Simulation summary

Formula & Symmetry & Case & Method & Result & observed \\
\hline
AsSbS$_{3}$ & - & ultrathin sheet & GGA-PBE & formation energy -0.13 eV per atom & - \\
ZrTiN2 & P-6m2 & +0.75% biaxial strain in the (0001) plane & GGA-PBEsol & lowest optical phonon at the zone centre (negative if imaginary) 207.3 cm⁻¹ & - \\
Sr2MgB2O6 & C2/m & -0.75% biaxial strain in the (010) plane & GGA-PBE & computed band gap 4.67 eV & unstrained Sr2MgB2O6 (C2/m): optical gap = 7.21 eV (single crystal, UV cut-off edge in transmission) \\
ordered In$_{0.75}$Ga$_{0.25}$Te$_{0.25}$Se$_{0.75}$ & Pm & -2.25% biaxial strain in the (001) plane & r²SCAN+D3(BJ) & volume 28.9 Å³ per atom & - \\
simple cubic Sb & - & at 1 GPa & AM05 & computed band gap 0.00 eV & Sb (amorphous) at ambient pressure: band gap = 0.1 eV \\
Pt2Ge3 & Pnma & +2.4% uniaxial strain along [001], other dimensions held & GGA-PBEsol & density of states within about 0.4 eV of the Fermi level 0.269 states/eV per atom; energy relative to the unstrained cell 7.340 meV/atom; uniaxial stress, positive in tension 5.745 GPa & - \\
Zr$_{3}$Ti$_{3}$WN$_{7}$ & Cm & - & GGA-PBE & density 7.663 g/cm³; mean distance to the nearest neighbour 2.154 Å; lattice constant a 9.859 Å; lattice constant b 4.435 Å; lattice constant c 7.006 Å; β of the conventional cell 98.46 ° & - \\
ordered Sn$_{0.5}$GeSi$_{1.5}$N$_{4}$ & Pm & +1.2% biaxial strain in the (001) plane & GGA-PBEsol & computed band gap 2.44 eV & - \\
Mg$_{3}$Cu$_{3}$As$_{4}$ & P$\bar{4}$3m & - & LDA & density of states within about 0.2 eV of the Fermi level 0.462 states/eV per atom & - \\
GdMoC$_{2}$ & Pnma & - & PBE+U & formation energy -0.19 eV per atom & - \\
Co$_{3}$Ag & Pmmm & - & GGA-PBEsol & longest distance from Ag to its first shell of neighbours 2.683 Å & - \\
ScAlO$_{3}$ & R$\bar{3}$ & - & LDA & bulk modulus 223 GPa & ScAlO3 (orthorhombic perovskite, Pnma): bulk modulus = 218 GPa (298 K) \\